First-principles data

At the HSEsol level, Ba2ZnTeO6 [R-3m, no. 166] shows a calculated band gap of 4.18 eV. As measured, it has a band gap of 3.52 eV (12-layer polytype, powder, UV-visible absorption). At the DD-r2SCANH with spin-orbit coupling level, GeSi3O8 [P3_221, no. 154] shows a calculated band gap of 9.60 eV. According to HSE06, M-type lutetium tantalate has a calculated band gap of 5.75 eV. At the DD-r2SCANH with spin-orbit coupling level, Cu2ZnSiTe2Se2 [C2, no. 5] shows a calculated band gap of 1.20 eV.